According to r2SCAN, ilmenite-type SnMgO3 [R-3, no. 148] has a computed bandgap energy of 3.50 eV. When SnMgO3 (phase not stated) is measured, the optical gap is 3.38 eV (film, direct allowed, spray-deposited from 1:1 Mg:Sn solution, annealed at 500 C, Tauc plot).

At the HSE06 level, AlGaRb2O4 [I-4, no. 82] shows a computed bandgap energy of 5.34 eV.

At the HSE06 level, Ag2NaTlSe2 [P-3m1, no. 164] (on the lattice of KNaAg2Se2) shows a computed bandgap energy of 0.70 eV.

According to PBEsol+DMFT, MgNi3S4 [P-43m] (+1.5% shear strain between [001] and [110]) has a computed bandgap energy of 0.00 eV.

At the r2SCAN level, SnAg4Mg [F-43m, no. 216] (on the lattice of MgCu4Sn) shows a computed bandgap energy of 0.00 eV.

At the HSE06 level, Zn3CaSeTe3 [R3m, no. 160] shows a computed bandgap energy of 2.23 eV.

According to DD-RSH-CAM, Y2In2Se5S [Cm] (-4.5% uniaxial strain along [001]) has a computed bandgap energy of 1.48 eV.

At the GW (G₀W₀@r²SCAN) level, AlGa2ScN4 [Amm2, no. 38] (+1.5% uniaxial strain along [100]) shows a computed bandgap energy of 3.65 eV.

According to HSE06, LaCaSi2 [Cmcm, no. 63] (on the lattice of BaLaSi2) has a computed bandgap energy of 0.00 eV.

According to PBEsol, Ge3C [P3m1] has a computed bandgap energy of 0.00 eV.

According to HISS, L12 Ni3Sn [Pm-3m] (+1.6% uniaxial strain along [001]) has a computed bandgap energy of 0.00 eV. In experiments on unstrained Ni3Sn (P63/mmc), the band gap is 0 eV (a metal, no gap).

According to HSE06, GaScB2N4 [Cmmm, no. 65] has a computed bandgap energy of 0.00 eV.

According to r2SCAN, PtBaO3 [Cmcm, no. 63] has a computed bandgap energy of 1.05 eV.

At the GW (G₀W₀@PBEsol) level, Zn5SSe4 [R3m, no. 160] (+1.2% biaxial strain in the (11-20) plane) shows a computed bandgap energy of 2.30 eV. Experimentally, ZnS0.2Se0.8 (P63mc) has a band gap of 2.84 eV (nanostructure, UV-vis absorption edge).

At the WC level, YK2O6I [Fm-3m, no. 225] (+3% biaxial strain in the (001) plane) shows a computed bandgap energy of 2.15 eV.

According to HSE06, Li3NaTe2 [P-4m2, no. 115] has a computed bandgap energy of 3.34 eV.

At the HSE06 level, AgScSe2 [R3m, no. 160] shows a computed bandgap energy of 1.79 eV.

According to r²SCAN0, zinc-blende InP (+0.8% uniaxial strain along [110]) has a computed bandgap energy of 2.21 eV. Experimentally, unstrained InP (F-43m) has a band gap of 1.34 eV (298 K).

According to MS-PBEl, WMoC2 [P-6] has a computed bandgap energy of 0.00 eV. In experiments on WMoC2 (hexagonal, P-6m2), the band gap is 0 eV (a metal, no gap).

At the HSE06 level, NaCsSe [P-6m2, no. 187] (on the lattice of CsNaS) shows a computed bandgap energy of 2.80 eV.

At the LDA level, Hg3Zn3Se4Te2 [Cm] (at 1.5 GPa) shows a computed bandgap energy of 0.00 eV.

According to LDA, AlPtHf [P6_3/mmc, no. 194] has a computed bandgap energy of 0.00 eV.

At the AM05 level, Rh3Hf2Sc [P4/mmm, no. 123] shows a computed bandgap energy of 0.00 eV.

At the M06 level, In2GaAlP4 [Cm] (-3.6% biaxial strain in the (100) plane, other dimensions held) shows a computed bandgap energy of 2.46 eV. Measurements on unstrained Al0.25Ga0.25In0.5P (alloy, F-43m) find a band gap of 2.25 eV (disordered alloy, at direct-indirect crossover composition).

At the HSE06 level, InYGe2O7 [C2, no. 5] (-1% biaxial strain in the (001) plane) shows a computed bandgap energy of 4.84 eV.

At the HSE12 level, RuTiCN [P-3m1, no. 164] shows a computed bandgap energy of 0.00 eV.

At the HSE06+D3 level, β-SrBr2 [Fm-3m] shows a computed bandgap energy of 5.37 eV.

According to BLYP, Co3Si [Fm-3m, no. 225] has a computed bandgap energy of 0.00 eV. Measurements on Co3Si (phase not stated) find a band gap of 0 eV (metallic, no gap).

At the HSE06+D3 level, CdI2-type NiO2 (-1.6% uniaxial strain along [1-100]) (remark: doubtful: two programs disagree under rVV10) shows a computed bandgap energy of 2.69 eV.

According to LDA, rock-salt SnTe (+2% biaxial strain in the (111) plane, other dimensions held) has a computed bandgap energy of 0.00 eV. In experiments on unstrained SnTe (rock-salt, Fm-3m), the band gap is 0.3 eV (0 K, direct).

According to rVV10, 3R-AlCuO2 has a computed bandgap energy of 1.77 eV.

At the HSE06 level, Ni2AuAg [Fm-3m] (on the lattice of Ni2AuSn) shows a computed bandgap energy of 0.00 eV.